Q: What does TPSS give for Ti3MoAl8 (space group Amm2) (-1.5% uniaxial strain along [100])?
A: The theoretical E<sub>gap</sub> is 0.00 eV.

Q: What does PBEsol give for Ir6AgNi (space group P-6m2)?
A: The D<sub>calc</sub> is 19.52 g/cm³, the average nearest-neighbor distance is 2.671 Å, the lattice parameter a is 5.439 Å, the length of lattice vector c is 4.382 Å and the average nearest-neighbor distance at the 12-coordinate Ir site is 2.710 Å.

Task: estimate the PBEsol result for HfSn3O8 (space group C2/m).
Answer: m<sub>e</sub>* 0.27 m_0

Task: estimate the MACE-MPA-0 (machine-learned potential) result for Sc2In2GaN5 (space group R3m) (+0.5% biaxial strain in the (0001) plane).
Answer: cell volume per atom 11.8 Å³/atom

Q: What does PET-OMat-S (machine-learned potential) give for CoIr<sub>2</sub>Ru<sub>3</sub> (space group P-3m1)?
A: The cell volume per atom is 13.7 Å³/atom.

Experimentally, Co6MgGe6 (P6/mmm) has a volume of 13.27 Å³/atom (diffraction).
Q: What does PBEsol give for Co<sub>6</sub>MgGe<sub>6</sub> (space group P6/mmm)?
A: The cell volume per atom is 12.7 Å³/atom.

Task: estimate the PBE result for Zn<sub>3</sub>AuNi<sub>3</sub>Pt (space group P-4m2) ((100) biaxial strain, ε<sub>∥</sub> = +1.6%, ε<sub>⊥</sub> = 0) (remark: doubtful: the average over energy may be far from the value at the Fermi level itself, and can even change the other way).
Answer: DOS within ~0.2 eV of E<sub>F</sub> 0.689 states/eV per atom

Task: estimate the PBE result for Hf<sub>2</sub>PbBaO<sub>6</sub> (space group P4/mmm) (biaxially strained by -3% in the (001) plane) (remark: doubtful).
Answer: orientationally averaged effective hole mass (harmonic average) 1.433 m_0

Q: What does r2SCAN give for Mo<sub>3</sub>HfN<sub>4</sub> (space group P-3m1) (biaxially strained by -1.5% in the (0001) plane)?
A: The DOS within ~0.2 eV of E<sub>F</sub> is 0.339 states/eV per atom, the strain energy is 9.441 meV atom⁻¹ and the mean in-plane stress σ<sub>∥</sub> (positive = tensile) is -9.707 GPa.

Q: What does PET-OMAD-S (machine-learned potential) give for Ag<sub>10</sub>YK (space group P6/mmm)?
A: The minimum optical phonon frequency ω<sub>min</sub> at the Γ point (imaginary modes negative) is 19.60 cm^-1.

Q: What does r2SCAN give for ZrAl<sub>2</sub>O<sub>5</sub> (space group Cmcm)?
A: The longest Al–neighbour distance in the first coordination sphere is 2.244 Å.

Q: What does PBEsol give for MnCoFe6 (space group Pmm2) (at 8 GPa)?
A: The lattice parameter a is 3.834 Å, the b-axis lattice constant is 4.844 Å, the length of lattice vector c is 4.198 Å, the D<sub>calc</sub> is 9.561 g/cm³, the average nearest-neighbor distance is 2.370 Å and the d<sub>min</sub>(Mn–first shell) is 2.377 Å.

Task: estimate the r2SCAN result for WO<sub>3</sub> (space group Pm-3m) (uniaxial strain ε = -4.5% along [001]).
Answer: strain energy 67.20 meV atom⁻¹ and uniaxial stress (+ tensile, − compressive) -37.28 GPa

Task: estimate the LDA result for LaTi3Si4 (space group Pm).
Answer: cell volume per atom 16.9 Å³/atom

Q: What does TPSS give for NiPtCoFe (space group Pmmm) (remark: doubtful: it includes the strain energy of another functional's geometry)?
A: The formation enthalpy is -0.14 eV per atom.

Task: estimate the r2SCAN result for Ga<sub>4</sub>SbAs<sub>3</sub> (space group P-43m).
Answer: cell volume per atom 24.2 Å³/atom

Task: estimate the PBE result for Na4PtO4 (space group I4/m).
Answer: bulk modulus K 44 GPa

Q: What does SCAN give for AuFe (space group R-3m)?
A: The magnetic moment per atom is 1.54 μ_B/atom.

Q: What does PBE give for MgVOs2C4 (space group P4mm)?
A: The formation enthalpy is 0.59 eV per atom.

Q: What does PBE give for SnSrSe<sub>2</sub> (space group R-3m)?
A: The cell volume per atom is 30.0 Å³/atom.

Q: What does rev-vdW-DF2 give for W<sub>3</sub>O<sub>5</sub>Se<sub>4</sub> (space group Amm2) (1 GPa)?
A: The cell volume per atom is 21.7 Å³/atom.

Q: What does r2SCAN give for NbWTe4 (space group P-6m2) (-1% biaxial strain in the (0001) plane)?
A: The DOS within ~0.2 eV of E<sub>F</sub> is 0.527 states/eV per atom.

Task: estimate the PET-OMAD-S (machine-learned potential) result for MoW (space group Cmmm) (biaxially strained by -1.5% in the (010) plane) (remark: without LO-TO splitting).
Answer: highest phonon wavenumber at q = 0 (without LO–TO splitting) 250 cm^-1

Task: estimate the PBE result for GeSiO<sub>4</sub> (space group P6<sub>3</sub>) (9 GPa).
Answer: lattice parameter a 4.785 Å, length of lattice vector c 8.821 Å, D<sub>calc</sub> 3.127 g/cm³, average nearest-neighbor distance 1.625 Å, d<sub>min</sub>(O–first shell) 1.589 Å and longest O–neighbour distance in the first coordination sphere 1.737 Å